## cubic CuRh$_2$O$_4$
GGA-PBEsol results
magnetic moment per atom: 0.10 μB/atom

## InGaO$_3$ (R-3, No. 148), +0.8% uniaxial strain parallel to [0001]
GGA-PBEsol results
average lateral strain: -0.191 %

## IrNiCuAl$_3$ (Cmcm, No. 63)
PET-OMat-S (machine-learned potential) results
formation energy: -0.46 eV per atom

## tetragonal BTO (P4mm, No. 99), biaxially strained by +0.5% in the (100) plane
r²SCAN results
lowest optical-branch frequency at the BZ center (negative for an imaginary mode): -155.7 1/cm
average ε$_∞$: 5.417
zero-frequency electronic refractive index (directional average): 2.327
experimental value: unstrained BaTiO3 (P4mm): electronic permittivity = 5.8 (square of refractive index), refractive index = 2.4 (average)

## Hf$_3$CoRu$_2$B$_3$ (Amm2, No. 38), biaxially strained by +1% in the (100) plane
GGA-PBEsol results
remark: doubtful: the average over energy may be far from the value at the Fermi level itself, and can even change the other way
electronic DOS in a window of about ±0.2 eV centered on the Fermi energy: 0.236 states/eV per atom

## hexagonal zinc telluride (P6$_3$mc, No. 186)
Stillinger-Weber (force field) results
average volume per atom: 28.4 Å³ per atom
experimental value: volume = 27.59 Å³/atom (diffraction)

## Mg$_2$GeZnO$_4$ (P4/mmm, No. 123)
MACE-MPA-0 (machine-learned potential) results
incompressibility: 136 GPa

## MgCd$_2$Te$_3$ (P3m1, No. 156)
GGA-PBE results
average volume per atom: 35.7 Å³ per atom

## In3Al2Sb5 (Imm2)
GGA-PBE results
remark: doubtful: it includes the strain energy of another functional's geometry
formation energy: -0.12 eV per atom

## WIr3O8 (R-3), -1.2% biaxial strain in the (0001) plane
GGA-PBEsol results
strain along the (0001) plane normal: 1.191 %

## ordered In$_{0.6}$Al$_{0.4}$As (Cm, No. 8), biaxially strained by -1.5% in the (001) plane
GGA-PBEsol results
elastic strain energy: 3.831 meV/atom
average in-plane normal stress (+ tensile, − compressive): -1.585 GPa

## ordered Hf$_{0.5}$Ti$_{0.5}$N (P4/mmm, No. 123), biaxially strained by +2% in the (001) plane
GGA-PBEsol results
remark: doubtful
elastic strain energy: 15.45 meV/atom

## Mn2FePdNi12 (Pmmm)
PW91 results
magnetic moment per atom: 1.01 μB/atom

## ferroelectric lithium niobate
GGA-PBE results
lattice parameter a: 5.183 Å
unit cell dimension c: 14.00 Å
crystal density: 4.524 g/cc
avg. NN distance r$_{NN}$: 1.923 Å
experimental value: a = 5.148, c = 13.863 Å (single crystal, congruent composition), density = 4.64 g/cm³ (trigonal 3m, single crystal)

## Bi3SbTe6, sheet, +0.5% uniaxial strain along a shortest lattice vector
GGA-PBEsol results
conduction band minimum below the vacuum level: 4.46 eV

## B$_2$Al$_5$P$_2$As$_5$ (R3m, No. 160)
GGA-PBE results
formation energy: -0.23 eV per atom

## FeK2O3Rb (C2/m)
r²SCAN results
maximum local spin moment: 3.880 Bohr magnetons

## ScIrSi$_3$ (I4mm, No. 107), +1.5% uniaxial strain parallel to [110]
GGA-PBEsol results
average volume per atom: 16.2 Å³ per atom

## La$_3$FeAl$_2$O$_9$ (P4/mmm, No. 123), +1% uniaxial strain parallel to [001]
GGA-PBEsol results
magnetic moment per atom: 0.17 μB/atom

## PbCdS2 (P3m1), at 2 GPa
GLLB-SC results
remark: doubtful
harmonic average of the effective mass of holes over crystal directions: 0.814 mₑ

## HfW$_4$C$_5$ (P-6m2, No. 187)
GGA-PBEsol results
average volume per atom: 10.7 Å³ per atom

## B1 zinc oxide
GGA-PBEsol results
incompressibility: 188 GPa
experimental value: bulk modulus = 202.5 GPa (powder, 300 K, high-pressure X-ray diffraction)

## Ba$_2$TiSnO$_6$ (P4mm, No. 99), +3% uniaxial strain parallel to [110]
PET-MAD-S 1.6+D3(BJ) (machine-learned potential) results
average volume per atom: 13.6 Å³ per atom

## ordered Ba$_{0.5}$Sr$_{0.5}$HfO$_3$ (P4/mmm, No. 123), biaxially strained by +2% in the (100) plane
GLLB-SC results
theoretical energy gap: 6.56 eV

## ordered ZnS$_{0.6}$Se$_{0.4}$ (R3m, No. 160), +2% uniaxial strain parallel to [1-100]
PET-MAD-S 1.6 (machine-learned potential) results
elastic strain energy: 2.248 meV/atom
uniaxial stress (+ tensile, − compressive): 1.752 GPa

## bcc tantalum
WC results
average volume per atom: 17.8 Å³ per atom
experimental value: volume = 18.06 Å³/atom (diffraction)

## Ti2Nb3CN4 (Immm), -1.2% biaxial strain in the (010) plane
PET-OMAD-S (machine-learned potential) results
average volume per atom: 10.0 Å³ per atom

## YAl5N6 (P2/m)
GGA-PBEsol results
conduction-band effective mass: 0.41 mₑ

## ordered HgS$_{0.5}$Se$_{0.5}$ (P-4m2, No. 115), +1% uniaxial strain parallel to [001]
r²SCAN results
average volume per atom: 27.9 Å³ per atom

## ordered Si$_{0.5}$Sn$_{0.5}$ (C2/c, No. 15), biaxially strained by -1% in the (001) plane
GFN1-xTB (tight binding) results
lowest optical-branch frequency at the BZ center (negative for an imaginary mode): 13.80 1/cm

## LaBiAl2O6 (R32), +1.12% shear strain between [1-100] and [0001]
WC results
remark: doubtful: the cells may differ in a second way, such as a distortion that only some of them made, so their differences needn't come from the stated change
conduction-band effective mass: 0.31 mₑ

## WMoSe3Te, sheet, +1.5% uniaxial strain in its plane, at right angles to a shortest lattice vector, other dimensions held
r²SCAN results
remark: doubtful
E$_{vac}$ − E$_{VBM}$: 5.52 eV